AgHg2BS4 (Pmn21); r2SCAN+rVV10; bulk modulus B_0 71 GPa
NaGdMgWO6 (P21); r2SCAN; ΔE_f -2.9 eV atom⁻¹
BaAg₂SiS₄ (I222); the study of doping limits (r2SCAN, against HSE06's band edges); n-type Fermi-level limit below E_C 1.38 eV; p-type Fermi-level pinning energy above the valence-band maximum -0.95 eV; lower of the n-type and p-type doping limits -0.95 eV
Sc₂SiAs (Cmcm), (1 1 1) facet; r2SCAN; surface formation energy 0.9 J m⁻²
NaCu₇In₈Te₁₆ (I4̄); HSEsol; magnetization M 0.0 μB/atom
GdNiGa₃Ge (I4/mmm); r2SCAN; magnetization M 0.0 μB/atom
LaNi₄Pt (Cmmm); r2SCAN; ΔE_f -0.4 eV atom⁻¹
B2 RhZn, (2 1 0) facet; r2SCAN; work function Φ 4.5 eV
Zn₃Ni₃₆RhO₄₀ (P1̄); r2SCANh; cell volume per atom 9 Å3/atom
Sr₁₆LaY₇Ta₈O₄₈ (I4/m); r2SCAN; crystallographic density D_x 6.37 g/cm^3; E_hull (compound itself excluded from the hull) 22 meV per atom; crystal binding energy relative to isolated atoms 6.69 eV atom⁻¹
Y₃GaO₆ (Cmc2₁); HSE06; computed direct gap E_g^dir 5.60 eV; computed band gap with SOC 5.48 eV; crystallographic density D_x 5.44 g/cm^3; E_hull (compound itself excluded from the hull) 6 meV per atom [experiment: band gap 5.49 eV (powder, UV-visible absorption)]
half-Heusler LiMgSb, (1 1 0) facet; r2SCAN; E_vac − E_VBM 5.3 eV
LiMgCuAl (F4̄3m), (1 1 0) facet; r2SCAN; work function Φ 3.8 eV
Ag₂CdGeTe₄ (I4̄), (2 1 3) facet; r2SCAN+rVV10 (remark: may be polar); surface formation energy 0.5 J m⁻²
Sr20Au7GaO32 (I-42m); r2SCANh; magnetization M 0.0 μB/atom
orthorhombic MgSnN₂; r2SCAN; computed E_gap 1.6 eV [experiment: MgSnN2 (alloy, Fm-3m): band gap 2.3 eV]